Within hybrid DFT (HSE06), Pd (Fm3̄m, #225) (under biaxial strain of -0.8% in the (110) plane) is found to have a DOS near EF (about ±0.2 eV) of 1.507 states/eV per atom, an average Fermi velocity of 3.770 10⁵ m/s, an E_strain of 1.076 meV per atom and a ⟨σ∥⟩ (tension positive) of -1.533 GPa.
Within SevenNet-l3i5 (machine-learned potential), LiIBr₂ (R3̄m, #166) (remark: without LO-TO splitting) is found to have an ω_max(Γ) of 216 cm⁻¹.
ZnCuYLa (F4̄3m, #216) was studied in AM05, where its formation energy equals -0.12 eV/atom.
Ti4N2AsSb (P-6m2) was studied in SevenNet-l3i5 (machine-learned potential) (remark: doubtful: it relaxed to a cell whose proportions differ from the given one's by over 8%), where its atomic volume equals 13.9 Å3/atom.
NbHf₂CN₂ (I4/mmm, #139) was studied in DFT (r2SCAN), where its D_calc equals 11.73 g/cm³, its mean nearest-neighbour distance equals 2.228 Å, its a equals 3.177 Å, its c lattice constant equals 13.74 Å and its ⟨d⟩ from the Nb site to its 6 NNs equals 2.278 Å.
Sn₅S₂Te₃ (Cm, #8) was studied in DFT-LDA (remark: without LO-TO splitting), where its ω_max(Γ) equals 215 cm⁻¹.
Experimentally, Ir3Ti (Pm-3m) at ambient pressure has a volume of 14.21 Å³/atom (diffraction). L12 Ir₃Ti (Pm3̄m, #221) (at p = 10 GPa) was studied in DFT (PBEsol), where its atomic volume equals 13.7 Å3/atom.
L12 InAg₃ ([111] axis strained uniaxially by -1%) was studied in hybrid DFT (HSE06) (remark: doubtful: the k-mesh, or the interpolation on it, may be too coarse), where its E_strain equals 0.733 meV per atom and its stress along the uniaxial loading direction (positive for tension) equals -1.325 GPa.